Computed values

[r²SCAN] ordered Sc0.5Al0.5N in P4/mmm: volume = 10.1 Å³ per atom
[SCAN] ordered K0.5Li0.5NbO3 in R3m, (0001) biaxial strain, ε = +0.8%: volume = 15.4 Å³ per atom
[GFN1-xTB (tight binding)] GeSi3 in P21/m: volume = 22.5 Å³ per atom
[LDA] Hf2Ru2AsP in P-6: volume = 15.0 Å³ per atom
[PBE+D3(BJ)] NbWSSe3 in P3m1, (0001) biaxial strain, ε = +2%: volume = 20.5 Å³ per atom
[MACE-MPA-0+D3(BJ) (machine-learned potential)] 2H-GaSb: volume = 28.6 Å³ per atom
[SevenNet-0 (machine-learned potential)] ordered Ga0.5Al0.5N in P4/mmm, (001) biaxial strain, ε = +1.6%: volume = 9.1 Å³ per atom
[PBE] ordered Na0.5Li0.5Te0.25Se0.75 in P3m1, at a pressure of 1 GPa: volume = 23.5 Å³ per atom
[SevenNet-0 (machine-learned potential)] Ba2ZnMoO6 in Fm-3m, at a pressure of 4 GPa: volume = 13.5 Å³ per atom
[r²SCAN] NaAgSc2Te4 in P4/mmm: volume = 26.7 Å³ per atom
[GFN1-xTB (tight binding)] ordered In0.6Al0.4P in R3m, (0001) biaxial strain, ε = -1.2%: volume = 23.9 Å³ per atom
[SevenNet-l3i5 (machine-learned potential)] TiO2 in P4_2/nmc: volume = 10.2 Å³ per atom; vs experiment: TiO2 (P42/mnm): volume 10.39 Å³/atom (300 K, diffraction)